DFT results

OPb3Zr5 (No. 193) by WC → density of states within about 0.4 eV of the Fermi level 0.563 states/eV per atom
ordered Hf0.5Ti0.5O2 (No. 109) by r2SCAN+D3(BJ) → formation energy -3.5 eV/atom; vs lab value: HfTiO4 (orthorhombic alpha-PbO2 type, disordered, Pbcn): formation enthalpy -2034 kJ/mol (powder, 298 K, oxide-melt solution calorimetry with tabulated oxide enthalpies)
GaHO3S (No. 2) by HSE06+BSE → binding energy of the lowest direct exciton 1.242 eV, energy of the lowest bright exciton 4.785 eV, refractive index at 589 nm with excitons 1.803
ordered Hf0.5Ti1.5Ga (No. 26), neutral Ga vacancy defect (next to 1 Hf and 8 Ti), 24-atom host supercell, chemical potentials taken from the elemental phases by PET-OMAD-S (machine-learned potential) → formation energy 2.5 eV
Pd5Se2 (No. 15), (001) facet, 8.2-Å-thick slab by DFT (PBEsol) → surface energy 1.0 J/m2
CoMnSb (No. 225), substitutional Pb on the Sb site (site 1 of 2), substituted fraction x = 1/8 by DFT (r2SCAN) → density of states within about 0.4 eV of the Fermi level 0.433 states/eV per atom, spin polarisation near the Fermi level 20.38 %, net spin moment of the cell 34.84 μB, largest spin moment on one atom 4.102 μB
beta1-Ni3Si, substitutional Ir on the Si site, substituted fraction x = 1/8 by hybrid DFT (HSE06) → density of states within about 0.4 eV of the Fermi level 0.521 states/eV per atom
GeLiLuPt (No. 216) by hybrid DFT (HSE06) → lattice constant a 6.420 Å, density 11.29 g/cm³, mean distance to the nearest neighbour 2.780 Å, mean distance from Lu to its 8 nearest neighbours 2.780 Å
USbAsO6 (Cm), sheet, 1 layer by r2SCAN+D3(BJ)-ATM (remark: doubtful) → electron affinity 4.2 eV
Hf2S4Te2Zr (No. 12), 2D form, 2 ML by HSE06+D3 → electron affinity 4.9 eV
AlGaInTe3 (No. 8) by HSE06+D3 → density 4.998 g/cm³, mean distance to the nearest neighbour 2.624 Å, lattice constant a 18.12 Å, lattice constant b 4.158 Å, lattice constant c 10.86 Å, β of the conventional cell 105.1 °
Ba4InO (No. 88) by DFT (PBEsol) → lowest optical phonon at the zone centre (negative if imaginary) 15.51 cm⁻¹